DFT results

With r²SCAN, we obtain for ScMo (space group P4/nmm, no. 129) a B<sub>0</sub> of 100 GPa.
With r²SCAN, we obtain for Pr<sub>2</sub>Pt<sub>3</sub>Si<sub>5</sub> (space group Ibam, no. 72) a Drude plasma frequency calculated with r2SCAN of 3.10 eV, a r2SCAN resistivity of a square wire of width 8 nm at 300 K of 52.3 μΩ-cm, a r2SCAN electron-phonon resistivity at 77 K in the Ziman approximation of 5.11 μΩ-cm, a Drude relaxation time at 300 K (r2SCAN) of 14.1 fs, a phonon-limited temperature coefficient of resistivity α (r2SCAN, 300 K) of 0.381 % per K and a resistivity ratio of the least conductive to the most conductive direction at the r2SCAN level of 2.17.
Calculations on La<sub>2</sub>ZnO<sub>4</sub> (space group P4<sub>2</sub>/ncm, no. 138) (temperature: 300) with Boltzmann equation in r2SCAN yield a mean phonon Γ/ω at 300 K (r2SCAN BTE) of 22.81 %.
Calculations on Zn2TiO4 (space group P4322) with r2SCANh yield a mean atomic volume of 10.7 A^3/atom. Measurements on it find a volume of 10.81 Å³/atom (diffraction).
Calculations on the (10-2) face of ZnCrF<sub>5</sub> (space group C2/c, no. 15) with r2SCAN+U yield an E<sub>surf</sub> of 0.62 J m⁻².
With r2SCAN, quasi-harmonic to first order, we obtain for YZrFe<sub>4</sub> (space group F-43m, no. 216) a r²SCAN orientation-averaged coefficient of linear thermal expansion at 300 K of 9.3 ×10⁻⁶ K⁻¹, a r2SCAN average linear TEC in the range 300–1000 K of 9.8 ×10⁻⁶ K⁻¹, a mode-averaged Grüneisen parameter at 300 K calculated with the r²SCAN functional of 1.32 and a thermal pressure coefficient αK_T at 300 K calculated with r²SCAN of 3.26 MPa/K.
Calculations on Li<sub>2</sub>ZnSiTe<sub>4</sub> (space group I-42m, no. 121) with r2SCAN+rVV10 yield a formation energy of -0.59 eV/atom.
With r2SCAN+U, with HSE06's ε∞, we obtain for Mg<sub>2</sub>CoV<sub>2</sub>O<sub>8</sub> (space group Cmce, no. 64) a frequency of the highest optical mode at the Γ point (LO–TO splitting included) of 958 cm^-1 and a Δn(0) of 0.0143.
With r²SCAN, we obtain for PdPtTe3 (space group R-3m) a lowest Drude plasma frequency in any crystal direction of 2.72 eV, a ħω_p (largest principal component) of 4.46 eV, a plasma frequency ω<sub>p</sub> along a of 4.46 eV, a b-axis plasma frequency of 4.46 eV, a c-axis plasma frequency of 2.72 eV and a v<sub>F</sub> (rms) of 6.76 10⁵ m/s.
Calculations on Ca<sub>4</sub>Hf<sub>4</sub>O<sub>11</sub> (space group Pm, no. 6) with Boltzmann equation in r2SCAN yield a fractional contribution of intermode tunnelling to κ<sub>ph</sub> at T = 300 K from the phonon Boltzmann equation in r2SCAN of 16.59 %, a lattice thermal conductivity anisotropy κ<sub>max</sub>/κ<sub>min</sub> at 300 K (r2SCAN) of 1.24, a smallest principal value of the lattice thermal conductivity tensor at 300 K calculated with the r²SCAN functional of 2.99 W m⁻¹ K⁻¹, a mean relative phonon linewidth at 300 K (r2SCAN) of 2.9 % and a BTE-calculated mean phonon thermal conductivity κ<sub>ph</sub> at 300 K using the r²SCAN functional of 3.41 W m⁻¹ K⁻¹.
Calculations on the (10-10) face of TiVGaN (space group P6<sub>3</sub>mc, no. 186) with r²SCAN yield a workfunction of 3.83 eV.
Calculations on the (110) face of eta carbide (Fe<sub>2</sub>C) with r2SCAN+rVV10 yield an E<sub>surf</sub> of 2.35 J m⁻².
With r²SCAN, we obtain for the (101) surface of ScOsB2 (space group Pnma) a workfunction of 3.06 eV.
Calculations on Zn<sub>3</sub>Ta<sub>2</sub>O<sub>8</sub> (space group C2/c, no. 15) with PBEsol yield a B<sub>0</sub> of 128 GPa.
With r2SCAN+rVV10, we obtain for the (001) face of ErSi (erbium monosilicide) (space group Cmcm, no. 63) a workfunction of 3.33 eV.
With r²SCAN, we obtain for the (0001) face of Hf<sub>2</sub>S (dihafnium sulfide) (space group P6<sub>3</sub>/mmc, no. 194) an E<sub>surf</sub> of 1.47 J m⁻².
Calculations on the (001) face of bct triiron boride with r²SCAN yield an E<sub>surf</sub> of 2.67 J m⁻².
Calculations on calcite-type scandium borate (space group R-3c, no. 167) (start: r²SCAN) with GW (G₀W₀@r2SCAN) yield a calculated band gap of 7.60 eV.
Calculations on K<sub>2</sub>NiO<sub>2</sub> (space group I4/mmm, no. 139) with r2SCAN+U yield a B<sub>0</sub> of 34 GPa.
With r²SCAN, we obtain for ZnBe<sub>2</sub>Te<sub>3</sub> (space group Cc, no. 9) a ρ<sub>calc</sub> of 5.27 g cm⁻³, a decomposition energy ΔE<sub>d</sub> (compound minus competing phases) of 10 meV/atom and a crystal binding energy relative to isolated atoms of 3.14 eV/atom.
Calculations on MgHg<sub>4</sub>Te<sub>5</sub> (space group I-4m2, no. 119) with r²SCAN (remark: without scattering by electrons) yield a κ<sub>ph</sub>,a (300 K, r2SCAN BTE) of 0.79 W m⁻¹ K⁻¹, a phonon thermal conductivity along b at 300 K from r²SCAN Boltzmann transport calculations of 0.79 W m⁻¹ K⁻¹, a lattice contribution to the c-axis thermal conductivity at 300 K from Boltzmann transport theory at the r2SCAN level of 0.60 W m⁻¹ K⁻¹, an average LTC at 300 K excluding isotope scattering, from r2SCAN Boltzmann transport calculations of 0.73 W m⁻¹ K⁻¹ and a r2SCAN Boltzmann-transport lattice thermal conductivity κ<sub>l</sub> along the best-conducting direction at 300 K of 0.79 W m⁻¹ K⁻¹.
With HSE06, we obtain for Zn2TaN3 (space group Cmc21) a low-frequency dielectric constant of 11.8.
With r²SCAN, we obtain for La<sub>3</sub>BiO<sub>7</sub> (space group Cmcm, no. 63) a shear modulus of 65 GPa and a modulus of elasticity of 167 GPa.
With r²SCAN, we obtain for UHf<sub>4</sub>N<sub>5</sub> (space group R-3m, no. 166) (remark: the magnetic order is undecided) a largest site-resolved magnetic moment of 1.60 μ_B, a magnetization of 0.00 T, an absolute value of the spin polarization at E<sub>F</sub> of 0.00 % and an energy gain of the FM state over the most stable alternative spin configuration of -4 meV per magnetic atom.
With r²SCAN, we obtain for ThSiTe (space group I4/mmm) a width of the transparency window above the lowest plasmon of 0.00 eV, a hyperbolic bandwidth of 0.59 eV, a CIE 1976 a,b chroma of 8, a CIE 1976 lightness (L*) of 69, an a* (redness/greenness) of -1 and a b* (yellowness/blueness) of -8.
With r²SCAN, we obtain for the (100) face of Ca<sub>2</sub>TmTaO<sub>6</sub> (space group Imm2, no. 44) (remark: perhaps lowered by a distortion) an E<sub>surf</sub> of 0.98 J m⁻².
With AMSET without the carriers' screening of phonons (r2SCAN's bands fitted to HSE06's, with spin-orbit coupling), we obtain for InI<sub>2</sub> (indium diiodide) (space group Pnna, no. 52) a hole mobility at 600 K (AMSET) of 0.0 cm² V⁻¹ s⁻¹, an AMSET power factor S²σ at optimal hole doping at 600 K of 0.5 μW/(cm K²), a thermoelectric power from AMSET for 10¹⁹ holes/cm³ at 600 K of 464 μV K⁻¹, a figure of merit zT at 600 K and optimal hole doping, using an assumed value of κ<sub>l</sub> of 0.03, an AMSET hole mobility along the second-best axis at 600 K of 0.0 cm² V⁻¹ s⁻¹ and a 1/τ<sub>POP</sub> (holes, pure crystal, 600 K) of 1373.3 per ps.
With r²SCAN, we obtain for Mg2TeSe (space group R3m) a κ<sub>ph</sub>,a (300 K, r2SCAN BTE) of 14.13 W m⁻¹ K⁻¹, a phonon thermal conductivity along b at 300 K from r²SCAN Boltzmann transport calculations of 14.13 W m⁻¹ K⁻¹, a lattice contribution to the c-axis thermal conductivity at 300 K from Boltzmann transport theory at the r2SCAN level of 11.32 W m⁻¹ K⁻¹, a Λ at κ<sub>cum</sub>/κ<sub>L</sub> = 0.5 (r2SCAN phonon BTE, 300 K) of 98.1 nm, an average LTC at 300 K excluding isotope scattering, from r2SCAN Boltzmann transport calculations of 14.01 W m⁻¹ K⁻¹ and a r2SCAN four-phonon scattering fraction for heat-carrying modes at 300 K of 14.7 %.
With PBEsol, we obtain for Tb<sub>2</sub>Al<sub>3</sub>Ge<sub>4</sub> (space group Cmce, no. 64) a mean atomic volume of 18.9 A^3/atom.
Calculations on InAl<sub>2</sub>P<sub>3</sub> (space group Imm2, no. 44) with r2SCANh yield a low-frequency dielectric constant of 10.1.
Calculations on Li<sub>8</sub>Fe<sub>4</sub>O<sub>11</sub> (space group P1, no. 1) with r2SCAN+U+rVV10 yield a lowest optical phonon frequency of 121 cm^-1.
Calculations on Mg2Pd5Te (space group Pbam) with r²SCAN yield a B<sub>0</sub> of 125 GPa.